First-principles data

[MS2] PdAl2 (space group #225), (1 1 1) surface plane, 17.2 Å film (remark: doubtful: it includes the strain energy of another functional's geometry): specific surface energy = 1.25 J m⁻²
[DFT (PBEsol)] ordered Ca0.5Ba0.5ZrO3 (space group #123): lattice parameter a = 4.146 Å, unit-cell parameter c = 8.286 Å, ρ_calc = 5.316 g/cc, average nearest-neighbor distance ⟨dNN⟩ = 2.229 Å, average distance between Ca and its 12 nearest neighbours = 2.890 Å
[DFT (PBE)] Sc2Ni2Sn (space group P4/mbm): volume per atom = 17.2 Å3/atom [measured: volume = 17.00 Å³/atom (diffraction)]
[DFT (r2SCAN)] MnSb, film, in (11-20) orientation,, about 8 Å thick, with Pt for the outermost Mn: magnetic moment per atom = 0.76 μB per atom
[DFT (PBEsol)] HfMoSi (space group Pnma): density of states within about 0.4 eV of the Fermi energy = 0.434 states/eV per atom
[PBE0] Mg2ZnO3 (space group #164), sodium-for-magnesium substitution (Na_Mg), 1 in 8 (remark: doubtful: a missing or small moment may come from starting with too little spin, or none): calculated largest energy gap near the Fermi level = 4.716 eV, calculated energy gap between occupied and unoccupied states = 0.000 eV, net spin magnetic moment per cell = 0.000 Bohr magnetons, maximum local spin moment = 0.000 Bohr magnetons
[DFT (PBEsol)] Mn3Ge (space group #194), (0001) surface plane, 4.1 Å film: density of states within about 0.2 eV of the Fermi energy = 1.024 states/eV per atom, electron spin polarization in an energy window around EF = 31.37 %, maximum local spin moment = 0.895 Bohr magnetons
[optB88-vdW] m-ZrO2, (0 1 0) surface plane, 10.5 Å film: electron affinity χ = 2.17 eV [measured: ZrO2 (phase not stated): electron affinity = 2.07 eV]
[DFT (r2SCAN)] Sr3P4 (space group Fdd2): volume per atom = 26.1 Å3/atom [measured: volume = 25.90 Å³/atom (diffraction)]
[DFT (PBE)] Y3Sc2InN6, (010) film, about 7 Å thick ({110} on the underlying tetragonal axes), with Al for the outermost Y: electron affinity χ = 4.55 eV
[DFT (PBE)] ordered Ga0.5Al0.5As0.375Sb0.625 (space group #1): lattice parameter a = 4.261 Å, unit-cell parameter b = 7.392 Å, unit-cell parameter c = 14.66 Å
[DFT (r2SCAN)] orthorhombic PdS2, two-dimensional crystal, 2 layers: calculated energy gap = 0.76 eV [measured: bulk PdS2 (Pbca): band gap = 0.7 eV]
[DFT (PBEsol)] Ti3Co (space group #221): calculated energy gap = 0.00 eV [measured: Ti3Co (phase not stated): band gap = 0 eV (a metal, no gap)]
[SevenNet-l3i5 (machine-learned potential)] ordered AlAs0.5Sb0.5 (space group #8): polycrystalline shear modulus in the Voigt-Reuss-Hill approximation = 22.86 GPa, Young's modulus (Voigt–Reuss–Hill average) = 60.40 GPa, C11 = 86.12 GPa, C12 = 37.99 GPa, C13 = 40.00 GPa, C33 = 100.7 GPa
[DFT (PBEsol)] LiAl (space group #166), neutral aluminum vacancy (V_Al), under +2% of biaxial strain in the (111) plane, 32-atom cell, Li-rich: defect formation enthalpy ΔHf = 0.61 eV
[DFT (r2SCAN)] Re7B3 (space group P63mc), neutral Re interstitial, 40-atom cell: density of states within about 0.4 eV of the Fermi energy = 0.478 states/eV per atom
[r2SCAN+rVV10] Sb2SSeTe (space group #11), two-dimensional crystal, 2 layers: valence band maximum below the vacuum level = 5.02 eV
[SCAN] Ru4PdNi3Si4 (space group #6), neutral ruthenium vacancy (V_Ru) (site 1 of 4), 24-atom cell, from the pure elements (remark: doubtful: it includes the strain energy of another functional's geometry): defect formation enthalpy ΔHf = 1.40 eV
[DFT (LDA)] TiSi (space group #65), (1 0 0) surface plane, 7.2 Å film (remark: doubtful: it includes the strain energy of another functional's geometry): specific surface energy = 1.89 J m⁻²
[DFT (PBEsol)] Pd3P (space group #62), (0 1 0) surface plane, 3.7 Å film: WF = 4.68 eV
[DFT (LDA)] SnCSi6 (space group #160), bismuth-for-tin substitution (Bi_Sn), 1 in 4: density of states within about 0.4 eV of the Fermi energy = 0.165 states/eV per atom
[optB88-vdW] ordered Sn0.5Ge0.5Se2 (space group #10), two-dimensional crystal, 1 layer: electron affinity χ = 5.76 eV
[DFT (PBEsol)] Mg6ZnCdS8 (space group P-1) (remark: doubtful: it relaxed to a cell whose proportions differ from the given one's by over 8%): volume per atom = 17.5 Å3/atom
[DFT (LDA)] NaZnSb (space group #129), (1 0 0) surface plane, 4.4 Å film: valence band maximum below the vacuum level = 3.29 eV
[DFT (PBE)] AuAlC2N4 (space group C2/m): minimum atomic pair distance r_min = 1.185 Å
[rVV10] ScNbSe2Te2 (space group #31), two-dimensional crystal, 2 layers (remark: doubtful): WF = 5.14 eV
[DFT (PBE)] In4Al2AsSb5 (space group #156): lattice parameter a = 4.541 Å, unit-cell parameter c = 22.29 Å
[DFT (r2SCAN)] Ti (space group Fm-3m), neutral B interstitial, 27-atom cell, from the pure elements: defect formation enthalpy ΔHf = -0.76 eV
[DFT (PBE)] Ag5In3 (space group P-3m1), Zn substituting for Ag (site 2 of 3), 1 in 20: substitution energy E_sub = -0.06 eV
[SevenNet-0 (machine-learned potential)] Si2GeO6 (space group #5): volume per atom = 13.7 Å3/atom
[r2SCAN+rVV10] ordered PbS0.8Te0.2 (space group #87), neutral lead vacancy (V_Pb) (next to 4 S and 2 Te), 30-atom cell, from the pure elements (remark: doubtful: it includes the strain energy of another functional's geometry): defect formation enthalpy ΔHf = 1.98 eV
[DFT (PBEsol)] ordered Ga0.25Al0.75N (space group #156), (11-20) surface plane, 6.3 Å film: calculated minimum direct band gap = 2.448 eV [measured: Ga0.25Al0.75N (alloy, P63mc): band gap = 5.2 eV (film, doped, 295 K, photoluminescence)]